First-principles data

compound & space group & system & theory & remark & result & experimental value \\
\hline
LiNaSe(1 1 0) slab & F-43m & 18.4-Å-thick slab & DFT (PBE) & doubtful: the cells may differ in a second way, such as a distortion that only some of them made, so their differences needn't come from the stated change & surface formation energy 0.3 J m⁻² & - \\
GaInSe2 & Cm & - & PBE+D3 & - & computed E_g^dir 0.537 eV & - \\
Fe2As & P4/nmm & - & DFT (PBEsol) & - & V/N 12 Å³/atom & volume 13.10 Å³/atom (diffraction) \\
W2VN3 & Amm2 & neutral vacant N site (next to 4 V and 2 W), relative to the pure elements, supercell of 30 atoms & PET-MAD-S 1.6 (machine-learned potential) & - & energy of formation 2.0 eV & - \\